WC predicts that Y3Al2 [P42/mnm] (uniaxial strain ∥ [001]: +2.4%) has a DOS within ~0.4 eV of E_F of 1.200 states/eV per atom.

As measured, unstrained Ge (4-layer polytype, P63/mmc) has a highest zone-centre phonon of 299 cm⁻¹ (powder, Raman). PBEsol predicts that lonsdaleite Ge (uniaxial strain ∥ [11-20]: +1%, transverse dimensions constant) (remark: without LO-TO splitting) has an ω_max(Γ) of 285 cm-1.